Simulation summary

BaCu2S2 (space group I41/amd), ε_biax = -3% in the (001) plane; PET-OMAD-S (machine-learned potential); volume: 23 Å³ per atom; vs experiment: unstrained BaCu2S2 (Pnma): volume 19.67 Å³/atom (diffraction)
Zr3C2 (space group C2/m); r2SCAN; density: 6.279 g/cm³; mean distance to the nearest neighbour: 2.288 Å; lattice constant a: 5.785 Å; lattice constant b: 9.999 Å; lattice constant c: 5.785 Å; β of the conventional cell: 109.8 °
NiAs-type TiSe (space group P63/mmc); PBEsol; density of states within about 0.2 eV of the Fermi level: 0.560 states/eV per atom; mean Fermi velocity: 2.485 10⁵ m/s
RbCaSbI6 (space group P312); SCAN (remark: doubtful: it includes the strain energy of another functional's geometry); formation energy: -1.3 eV per atom
AcHgO6I (space group P312), +1% biaxial strain in the (10-10) plane; r2SCAN; lattice constant c: 5.173 Å; density: 7.578 g/cm³; mean distance to the nearest neighbour: 2.011 Å; shortest distance from Ac to its first shell of neighbours: 2.529 Å; longest distance from Ac to its first shell of neighbours: 2.561 Å; strain normal to the (10-10) plane: -1.109 %
Ag2CdSiTe4 (space group I-42m); MACE-MPA-0 (machine-learned potential); formation energy: -0.2 eV per atom
Bi2VSbO8 (space group I-4); HSE06; calculated band gap: 3.6 eV
CoRh2Ni3Zn6 (space group Immm); HSE06; formation energy: -0.3 eV per atom
MgYScPt2 (space group I-4m2), +1.5% biaxial strain in the (001) plane, other dimensions held; PBEsol (remark: without LO-TO splitting); highest zone-center phonon: 332 cm⁻¹
NbRuSi (space group P-6m2); r2SCAN+rVV10; calculated band gap: 0.0 eV; vs experiment: NbRuSi (TiFeSi type, oI36, Ima2): band gap 0 eV (a metal, no gap)
LiBeP (space group F-43m); PET-OMAD-S (machine-learned potential); longitudinal speed of sound in a polycrystal: 9.304 km/s; transverse speed of sound in a polycrystal: 5.780 km/s; elastic Debye temperature: 814.0 K
TiMoNiAu (space group P4mm); SevenNet-l3i5 (machine-learned potential) (remark: without LO-TO splitting); highest zone-center phonon: 227 cm⁻¹
orthorhombic Cu2GeSe3 (space group Imm2), -0.5% biaxial strain in the (001) plane; PBEsol; density of states within about 0.2 eV of the Fermi level: 0.148 states/eV per atom; energy relative to the unstrained cell: 0.241 meV/atom; mean in-plane stress, positive in tension: -0.386 GPa
Ca2NF (space group R-3m); AFQMC; cohesive energy: 4.500 eV/atom
NaGeCl3 (space group R3c); PBEsol; elastic Debye temperature: 147.6 K
AuCu3 (space group R-3m); MS-B86bl; volume: 13 Å³ per atom; vs experiment: AuCu3 (Pm-3m): volume 13.08 Å³/atom (diffraction)